{"compound": "hexagonal BRe3", "space_group": "P6_3/mcm", "method": "DFT-r2SCAN", "cell volume per atom [Å³/atom]": 13.2, "measured": "BRe3 (Cmcm): volume 12.21 Å³/atom (diffraction)"}
{"compound": "2H-CuO2Y", "method": "DFT-r2SCAN", "shear elastic modulus [GPa]": 36, "E-modulus [GPa]": 100}
{"compound": "monoclinic bismuth orthoborate", "space_group": "P2_1/c", "system": "start: r²SCAN", "method": "G₀W₀@r²SCAN", "lowest direct Eg^QP (G0W0 from r2SCAN) [eV]": 5.14, "lowest direct bandgap relative to the fundamental bandgap (one-shot GW from r2SCAN) [eV]": 0.01}
{"compound": "K3Au", "space_group": "Cmcm", "system": "orbitals: Au K", "method": "r²SCAN+rVV10", "Au s-orbital weight at EF in the free-standing layer [%]": 9, "Au-d fraction of N(EF) for the isolated layer [%]": 0.00, "K s-orbital weight at EF in the free-standing layer [%]": 76}
{"compound": "tetragonal magnesium germanium phosphide", "space_group": "P4_12_12", "method": "DFT-HSE06", "calculated lowest direct bandgap [eV]": 2.37, "measured": "MgGeP2 (sphalerite, F-43m): band gap 2.0 eV"}
{"compound": "CsNiPd3Te2", "space_group": "Amm2", "method": "DFT-r2SCAN", "shear elastic modulus [GPa]": 16, "E-modulus [GPa]": 42}
{"compound": "rhombohedral InTe6Zn5", "space_group": "R3m", "method": "DFT-r2SCAN", "volumetric mass density [g/cc]": 5.75, "energy above the lowest-energy combination of other phases [meV per atom]": 53, "cohesive energy [eV/atom]": 2.45, "density of states at the Fermi level [per eV per atom]": 0.15}
{"compound": "monoclinic BiC3Ti4", "space_group": "C2/m", "method": "DFT-r2SCAN", "formation energy [eV/atom]": -0.82}
{"compound": "tetragonal NiRh8", "space_group": "I4/mmm", "method": "DFT-r2SCAN", "volumetric mass density [g/cc]": 12.13, "energy above the lowest-energy combination of other phases [meV per atom]": 33, "cohesive energy [eV/atom]": 5.32, "density of states at the Fermi level [per eV per atom]": 1.36}
{"compound": "monoclinic Al5GaIn5O18Sc", "space_group": "Cm", "method": "DFT-r2SCAN", "magnetization M [μ_B/atom]": 0.00}
{"compound": "orthorhombic ordered Mg0.75Zn0.25Te", "space_group": "Pmn2_1", "system": "Sb substitutional on Te (Sb(Te))", "method": "the study of a defect in HSE06 (with r²SCAN's lattice and size correction)", "donor ionisation energy EC − ED calculated with HSE06 [eV]": 2.26, "defect acceptor ionization energy EA − EV calculated with HSE06 [eV]": 0.88, "HSE06 depth of the defect's deepest level from the nearer band edge [eV]": 0.88}
{"compound": "monoclinic Bi2O4Sr", "space_group": "C2/m", "method": "G0W0 with spin-orbit coupling", "calculated band-gap energy [eV]": 4.04}
{"compound": "LiNiSn", "space_group": "Pmmn", "method": "DFT-r2SCAN", "bulk modulus K [GPa]": 84}
{"compound": "monoclinic Al2N8Sn3Zn3", "space_group": "Pc", "method": "r²SCAN+rVV10", "shear elastic modulus [GPa]": 81, "E-modulus [GPa]": 209}
{"compound": "monoclinic In3SbSe3", "space_group": "Pm", "method": "r²SCAN+rVV10", "bulk modulus K [GPa]": 27}
{"compound": "trigonal OTi3(11-22)", "space_group": "P-31c", "method": "DFT-r2SCAN", "WF [eV]": 3.78}
{"compound": "rhombohedral CaFeO24P6Sb2V", "space_group": "R3", "method": "r²SCAN+U", "remark": "the magnetic order is undecided", "maximum local magnetic moment [μ_B]": 4.05, "magnetization [T]": 0.08, "energy by which FM order is favored over the best competing order [meV per magnetic atom]": -1.2}
{"compound": "orthorhombic BaSi4Y3", "space_group": "Pmmn", "method": "DFT-r2SCAN", "shear elastic modulus [GPa]": 24, "E-modulus [GPa]": 61}
{"compound": "tetragonal VW4(001)", "space_group": "I4/mmm", "method": "DFT-r2SCAN", "E_surf [J m-2]": 4.11}
{"compound": "tetragonal TiW4", "space_group": "I4/m", "system": "Cu as a dilute alloying solute", "method": "DFT-r2SCAN", "solution energy of Cu relative to its pure element [eV]": 1.60, "solution energy of Cu at the solubility limit [eV]": 1.95, "misfit volume of Cu [Å³]": -2.6, "ΔH_sol(saturation) − ΔH_sol(elemental reference) [eV]": 0.35}
{"compound": "tetragonal AlPt7", "space_group": "P4/mbm", "method": "DFT-r2SCAN", "volumetric mass density [g/cc]": 19.22, "energy above the lowest-energy combination of other phases [meV per atom]": 6, "cohesive energy [eV/atom]": 5.77, "density of states at the Fermi level [per eV per atom]": 1.08}
{"compound": "orthorhombic Ca3Hf2O7(100)", "space_group": "Cmc2_1", "method": "DFT-r2SCAN", "semilocal ionisation potential IP = E_vac − EV [eV]": 4.96, "depth of the conduction band minimum below the vacuum level in semilocal DFT [eV]": -0.08}
{"compound": "triclinic Ba5HfIn3O18Ta3", "space_group": "P-1", "method": "DFT-r2SCAN", "bulk modulus K [GPa]": 165}
{"compound": "trigonal Nb5S8", "space_group": "P312", "method": "r²SCAN+rVV10", "volumetric mass density [g/cc]": 4.98, "energy above the lowest-energy combination of other phases [meV per atom]": 12, "cohesive energy [eV/atom]": 5.83, "density of states at the Fermi level [per eV per atom]": 0.28}